Computed values

1. Al3CaZn [No. 107]: GGA-PBEsol phonon-limited resistivity at 300 K along the best direction 7.51 μΩ cm, ratio of the highest to the lowest resistivity by direction 4.90, phonon-limited resistivity at 77 K by Ziman's formula 1.26 μΩ cm, rise of the phonon-limited resistivity with temperature at 300 K 0.384 % per K, Drude lifetime of the electrons at 300 K 22.0 fs, plasma energy in PBEsol 4.67 eV
2. FeNiS4 [No. 14]: r2SCAN meta-GGA depth of absorption at 30.4 nm by TDDFT 50.1 nm, depth of absorption at 58.4 nm by TDDFT 7.8 nm, reflectance at 30.4 nm by TDDFT 0.54 %, reflectance at 58.4 nm by TDDFT 32.0 %
3. NiO [Fm-3m]: r2SCAN+U bulk modulus 213 GPa [measured: bulk modulus = 185 GPa (from the lattice parameter under pressure)]
4. YIrGe [Pnma]: the Boltzmann equation for a metal (r2SCAN, scaled by Ziman's formula, with PBEsol's spin-orbit correction) phonon-limited resistivity at 77 K by Ziman's formula in r2SCAN, with any correction for spin-orbit coupling 11.91 μΩ cm
5. Ba2S4Sn [No. 14]: r2SCAN meta-GGA shear modulus 12 GPa, Young's modulus 33 GPa
6. BaAu2GeS4 [I222]: HSE06 hybrid DFT calculated band gap 1.55 eV
7. ilmenite-type O3SbTl: r2SCAN with the gap of HSE06, with independent particles film's extinction coefficient k at 365 nm 0.00, film's refractive index n at 365 nm 2.37
8. Cu8Li [No. 2]: r2SCAN, from the optical spectrum plasma energy of the free electrons 7.45 eV